| crystal | space group | case | experiment | method | remark | result |
|---|---|---|---|---|---|---|
| intermetallic NbFe6Sn6 | #191 | - | - | SevenNet-0 (machine-learned potential) | - | V/N 17 Å³/atom |
| AsBr8Ta | #10 | lattice parameters set to SbTaBr8 values | - | PBE+D3(BJ) | - | average nearest-neighbour interatomic distance 2.521 Å; mean distance d_avg of the 6 nearest atoms from the As site 2.733 Å |
| fcc Ni | - | - | C12 = 147 GPa (single crystal, bulk value, ultrasonic), C44 = 120.1 GPa (single crystal, 303 K, rectangular parallelepiped resonance), ordered moment = 0.62 μB (for Ni, neutron scattering), Poisson's ratio = 0.31 (fcc, 298 K), longitudinal speed of sound = 6040 m/s (298 K), transverse speed of sound = 2960 m/s, or 2.96 km/s (from measured elastic properties) | DFT (LDA) | - | elastic stiffness constant C12 207.4 GPa; elastic stiffness constant C44 154.4 GPa; max. atomic spin moment m_s 0.548 Bohr magnetons; isotropic Poisson ratio (VRH) 0.309; polycrystalline longitudinal sound velocity 6.410 km/s; transverse acoustic velocity v_T in polycrystalline form 3.369 km/s |
| manganese antimonide Mn2Sb | #129 | AFM stacking of FM (100) layers | Mn2Sb (Cu2Sb type, P4/nmm): ordered moment = 3.87 μB (for Mn, M(II) site) | WC | doubtful: a label or description may not fit the structure that was computed | max. atomic spin moment m_s 2.205 Bohr magnetons |
| Fe2PtPd | Pmmm | - | - | EAM (force field) | - | V/N 13 Å³/atom |
| B20 CoGe | #198 | - | - | DFT (r2SCAN) | doubtful: it includes the strain energy of another functional's geometry | formation enthalpy 0.0 eV/atom |
| Au2Ge2Se5 | #164 | - | - | DFT-PBE | - | computed energy band gap 0.0 eV |
| B1 ClNa | - | - | volume = 22.43 Å³/atom (298 K, diffraction) | DFT-PBE | - | V/N 23 Å³/atom |